Within SCAN0, rhombohedral Rh₄As₄Te₃Se (R3) is found to have a volume of 18.6 Å³/atom.

Within HSE06, rhombohedral Cs₄AsI (R3̄m) is found to have a calculated widest gap near the Fermi level of 0.351 eV and a calculated gap between filled and empty levels of 0.351 eV.

trigonal Cd₉Se₃Te₅S (P31m) (middle one of the dopant pairs) was studied in HSE06, where its lattice constant a equals 7.773 Å, its lattice constant c equals 22.00 Å and its shortest distance between the two S atoms equals 7.148 Å.

the orthorhombic IrRh(100) surface (Pmmn) (slab thickness = 12.1 Å) was studied in r²SCAN, where its surface energy equals 2.95 J/m2.

cubic NaH (Fm3̄m) was studied in PBEsol, where its volume equals 13.8 Å³/atom. Measurements on NaH (Fm-3m) find a volume of 14.53 Å³/atom (diffraction).

A neutral Cu-site vacancy in cubic Cu₃In₇ (Im3̄m) (cell size N_atoms = 40) was studied in r²SCAN, where its density of states within about 0.4 eV of the Fermi level equals 0.370 states/eV per atom.

The (110) surface of Zr2TiNb2N5 (I4mm) (8.8 Å film) was studied in HSE06, where its calculated band gap equals 0.00 eV.

Within r²SCAN, orthorhombic Cs₂Pb₂I₃Br₃ (Pmc2₁) is found to have a hole mass (harmonic mean over directions) of 1.218 m_e and an energy of mixing from CsPbBr3 and CsPbI3 in the Pnma structure of 12.31 meV/atom.